{"formula": "rutile (TiO2)", "case": "+2% [001] uniaxial strain", "xc": "GFN1-xTB (tight binding)", "remark": "without LO-TO splitting", "highest optical phonon frequency at Γ [cm^-1]": 671, "observed": "unstrained TiO2 (rutile, P42/mnm): highest zone-centre phonon = 826 cm⁻¹ (Raman-active B2g mode)"}
{"formula": "Ba2AlTaO6", "sg": "P4/mmm", "xc": "MACE-MPA-0 (machine-learned potential)", "remark": "without LO-TO splitting", "highest optical phonon frequency at Γ [cm^-1]": 657}
{"formula": "MnCoB2", "sg": "Pmn21", "xc": "SevenNet-l3i5 (machine-learned potential)", "remark": "without LO-TO splitting", "highest optical phonon frequency at Γ [cm^-1]": 647}
{"formula": "GaAlPSb", "sg": "Pmm2", "xc": "r2SCAN", "remark": "without LO-TO splitting", "highest optical phonon frequency at Γ [cm^-1]": 397}
{"formula": "YSn2", "sg": "Fd-3m", "xc": "r2SCAN", "remark": "without LO-TO splitting", "highest optical phonon frequency at Γ [cm^-1]": 175}
{"formula": "GeGa2Te4", "sg": "I-4m2", "xc": "PET-OMat-S (machine-learned potential)", "remark": "without LO-TO splitting", "highest optical phonon frequency at Γ [cm^-1]": 196}
{"formula": "Ta3Ni2Al4", "sg": "C222", "xc": "EAM (force field)", "remark": "without LO-TO splitting", "highest optical phonon frequency at Γ [cm^-1]": 298}
{"formula": "ordered Cd0.2Hg0.8S", "sg": "Imm2", "xc": "PBEsol", "remark": "without LO-TO splitting", "highest optical phonon frequency at Γ [cm^-1]": 280}
{"formula": "RuNiAl2", "sg": "P4/mmm", "case": "-1% [100] uniaxial strain", "xc": "PET-OMat-S (machine-learned potential)", "remark": "without LO-TO splitting", "highest optical phonon frequency at Γ [cm^-1]": 377}
{"formula": "Na2SeO", "sg": "P63mc", "xc": "PBEsol", "remark": "without LO-TO splitting", "highest optical phonon frequency at Γ [cm^-1]": 497}
{"formula": "rock-salt InN", "sg": "Fm-3m", "xc": "r2SCAN", "remark": "without LO-TO splitting", "highest optical phonon frequency at Γ [cm^-1]": 288, "observed": "InN (F-43m): highest zone-centre phonon = 457 cm⁻¹ (film, Raman scattering)"}
{"formula": "HfO2", "sg": "P42/nmc", "case": "ε = +3% along [100], all other strain components zero", "xc": "PBE", "remark": "without LO-TO splitting", "highest optical phonon frequency at Γ [cm^-1]": 621, "observed": "unstrained HfO2 (P21/c): highest zone-centre phonon = 773 cm⁻¹ (Raman scattering)"}
{"formula": "MoCoAl10", "sg": "R-3", "xc": "PET-OMat-S (machine-learned potential)", "remark": "without LO-TO splitting", "highest optical phonon frequency at Γ [cm^-1]": 407}
{"formula": "ZrGeO4", "sg": "I-4m2", "case": "+3% (110) biaxial strain", "xc": "LDA", "remark": "without LO-TO splitting", "highest optical phonon frequency at Γ [cm^-1]": 729, "observed": "unstrained ZrGeO4 (I41/a): highest zone-centre phonon = 802 cm⁻¹ (powder, Raman spectroscopy)"}
{"formula": "VMoN2", "sg": "R-3m", "xc": "PET-OMAD-S (machine-learned potential)", "remark": "without LO-TO splitting", "highest optical phonon frequency at Γ [cm^-1]": 608}
{"formula": "C15 CaPd2", "sg": "Fd-3m", "case": "at 12 GPa", "xc": "r2SCAN", "remark": "without LO-TO splitting", "highest optical phonon frequency at Γ [cm^-1]": 307}